CaSe2 in Pa-3 by r2SCAN+rVV10 => atomic volume 28 Å3/atom
Hf3Pb2C2 in P-3m1 by r²SCAN => atomic volume 19 Å3/atom
Ag3Al2V3O12 in Ia-3d by r²SCAN => atomic volume 11 Å3/atom
W3B2C2 in P63/mmc by r²SCAN => atomic volume 10 Å3/atom
Ni6IrSb in Fm-3m by r²SCAN => atomic volume 12 Å3/atom
MgMo3 in P4/nmm by r²SCAN => atomic volume 17 Å3/atom
BaSrAl2Ge2N6 in P2_1 by HSE => atomic volume 13 Å3/atom
CdAlBS4 in I-4 by r2SCAN+rVV10 => atomic volume 19 Å3/atom
Sr2Ca5Zn2As2Se6 in P-3m1 by r2SCAN+rVV10 => atomic volume 25 Å3/atom
Sc2PtAs in Cmcm by r²SCAN => atomic volume 20 Å3/atom
SnGeSi2H4 in Pm by r²SCAN => atomic volume 19 Å3/atom
Sc2S3 in R-3c by r²SCAN => atomic volume 21 Å3/atom
PtMo2O8 in C2/c by HSE => atomic volume 12 Å3/atom
Na3IrHg2Sn3 in P-62m by r²SCAN => atomic volume 23 Å3/atom
silver nickelate in P2_1/m by r²SCAN => atomic volume 11 Å3/atom [expt.: AgNiO2 (R-3m): volume = 11.45 Å³/atom (diffraction)]
Sr2LaV2O7 in I4/mmm by r²SCAN => atomic volume 13 Å3/atom